Calculated properties

SnZnS (space group No. 156)
functional: r²SCAN
remark: doubtful
unit-cell edge length c: 5.259 angstrom

LuHI2 (space group No. 194), +0.8% uniaxial strain along [11-20]
functional: HSE06+D3
remark: doubtful: the cell may not be fully relaxed
unit-cell edge length c: 15.75 angstrom
theoretical density: 6.795 g/cm^3
average transverse strain: -0.159 %

Zr2NbSe2Te4 (space group P3m1)
functional: r2SCAN+D3(BJ)
remark: doubtful
unit-cell edge length c: 19.77 angstrom

Li2TiF6 (space group P42/mnm), +1.6% biaxial strain in the (100) plane
functional: r²SCAN
unit-cell edge length c: 8.994 angstrom
theoretical density: 3.053 g/cm^3
average nearest-neighbor distance: 1.907 angstrom
minimum first-shell distance around F: 1.881 angstrom
longest F bond length in the first coordination shell: 2.078 angstrom
out-of-plane strain normal to (100): -1.404 %
lab value: unstrained Li2TiF6 (P42/mnm): a = 4.63, c = 8.935 Å (diffraction)

tungstic oxide (WO3) (space group No. 113), -2.4% uniaxial strain along [001]
functional: r²SCAN
unit-cell edge length c: 3.798 angstrom

HfNi4Si3 (space group No. 35)
functional: GGA-PBEsol
remark: doubtful
unit-cell edge length c: 5.573 angstrom

TiSi4C5 (space group No. 160), +1% uniaxial strain along [1-100]
functional: r²SCAN
unit-cell edge length c: 38.52 angstrom
theoretical density: 3.341 g/cm^3
average nearest-neighbor distance: 1.900 angstrom
minimum first-shell distance around Si: 1.858 angstrom
longest Si bond length in the first coordination shell: 1.919 angstrom
average transverse strain: -0.173 %

CuPd3Pt2 (space group No. 123), +1.6% uniaxial strain along [100]
functional: r²SCAN
unit-cell edge length c: 11.18 angstrom
theoretical density: 14.76 g/cm^3
average nearest-neighbor distance: 2.681 angstrom
minimum first-shell distance around Cu: 2.601 angstrom
longest Cu bond length in the first coordination shell: 2.810 angstrom
average transverse strain: -0.610 %

Co2LiIO6 (space group No. 146), -0.75% biaxial strain in the (10-10) plane
functional: HSE06
unit-cell edge length c: 12.74 angstrom
theoretical density: 5.982 g/cm^3
average nearest-neighbor distance: 1.929 angstrom
minimum first-shell distance around Li: 2.133 angstrom
longest Li bond length in the first coordination shell: 2.207 angstrom
out-of-plane strain normal to (10-10): 0.580 %

ZnSr2Ba2 (space group No. 139), +2.25% uniaxial strain along [100]
functional: r²SCAN
unit-cell edge length c: 27.47 angstrom
theoretical density: 3.474 g/cm^3
average nearest-neighbor distance: 3.801 angstrom
minimum first-shell distance around Zn: 3.542 angstrom
longest Zn bond length in the first coordination shell: 3.542 angstrom
average transverse strain: -0.620 %

Pb2NaF5 (space group No. 139)
functional: rev-vdW-DF2
remark: doubtful
unit-cell edge length c: 13.41 angstrom

PbGaAlBr6 (space group No. 146), +1% uniaxial strain along [11-20]
functional: r2SCAN+D3(BJ)
unit-cell edge length c: 22.23 angstrom
theoretical density: 4.298 g/cm^3
average nearest-neighbor distance: 2.448 angstrom
minimum first-shell distance around Al: 2.325 angstrom
longest Al bond length in the first coordination shell: 2.434 angstrom
average transverse strain: -0.263 %

GaTlSeTe (space group No. 160)
functional: rVV10
remark: doubtful
unit-cell edge length c: 50.01 angstrom

Au2CaSe2 (space group No. 164)
functional: r²SCAN
remark: doubtful
unit-cell edge length c: 7.255 angstrom

Zn2Mg4Ba3Sb6 (space group No. 157), -0.8% uniaxial strain along [11-20]
functional: HSE06
unit-cell edge length c: 8.142 angstrom
theoretical density: 4.866 g/cm^3
average nearest-neighbor distance: 2.952 angstrom
minimum first-shell distance around Sb: 2.802 angstrom
longest Sb bond length in the first coordination shell: 2.913 angstrom
average transverse strain: 0.192 %

Ni2PdPt2Fe5 (space group No. 123), -2.4% biaxial strain in the (100) plane
functional: GGA-PBEsol
unit-cell edge length c: 17.57 angstrom
theoretical density: 12.37 g/cm^3
average nearest-neighbor distance: 2.492 angstrom
minimum first-shell distance around Fe: 2.444 angstrom
longest Fe bond length in the first coordination shell: 2.668 angstrom
out-of-plane strain normal to (100): 1.774 %

Sc4ZnAs4S (space group No. 160), -1% uniaxial strain along [11-20]
functional: r²SCAN
unit-cell edge length c: 52.51 angstrom
theoretical density: 3.592 g/cm^3
average nearest-neighbor distance: 2.540 angstrom
minimum first-shell distance around As: 2.398 angstrom
longest As bond length in the first coordination shell: 2.658 angstrom
average transverse strain: 0.374 %

IrCu2Ni (space group I4/mmm), -2.4% biaxial strain in the (100) plane
functional: GGA-PBEsol
unit-cell edge length c: 7.151 angstrom
theoretical density: 13.35 g/cm^3
average nearest-neighbor distance: 2.499 angstrom
minimum first-shell distance around Cu: 2.490 angstrom
longest Cu bond length in the first coordination shell: 2.604 angstrom
out-of-plane strain normal to (100): 3.623 %

GaTlSSe (space group No. 186)
functional: r2SCAN+D3(BJ)
remark: doubtful
unit-cell edge length c: 16.26 angstrom

PbSnTe2 (space group P4/mmm), -0.75% biaxial strain in the (001) plane
functional: r²SCAN
unit-cell edge length c: 6.473 angstrom
theoretical density: 7.267 g/cm^3
average nearest-neighbor distance: 3.203 angstrom
minimum first-shell distance around Pb: 3.203 angstrom
longest Pb bond length in the first coordination shell: 3.236 angstrom
out-of-plane strain normal to (001): 0.037 %

C7H7ClO4 (space group No. 2), at 1 GPa
functional: r2SCAN+D3(BJ)
remark: doubtful: two programs disagree under rVV10
unit-cell edge length c: 12.76 angstrom
volumetric strain: -6.139 %
lab value: C7H7ClO4 (P-1): a = 3.729, b = 8.243, c = 13.056 Å (single crystal, 120 K, single-crystal diffraction, on the paper's own axes)

AlSnMg6 (space group No. 123), +1% biaxial strain in the (100) plane
functional: r²SCAN
unit-cell edge length c: 8.864 angstrom
theoretical density: 2.803 g/cm^3
average nearest-neighbor distance: 3.079 angstrom
minimum first-shell distance around Mg: 3.064 angstrom
longest Mg bond length in the first coordination shell: 3.191 angstrom
out-of-plane strain normal to (100): -0.649 %

AlInCaSe4 (space group No. 82), -1% biaxial strain in the (100) plane
functional: HSE06
unit-cell edge length c: 9.407 angstrom
theoretical density: 4.002 g/cm^3
average nearest-neighbor distance: 2.486 angstrom
minimum first-shell distance around In: 2.581 angstrom
longest In bond length in the first coordination shell: 2.585 angstrom
out-of-plane strain normal to (100): 0.718 %

ZrTaSr2O6 (space group No. 148)
functional: r²SCAN
remark: doubtful
unit-cell edge length c: 14.02 angstrom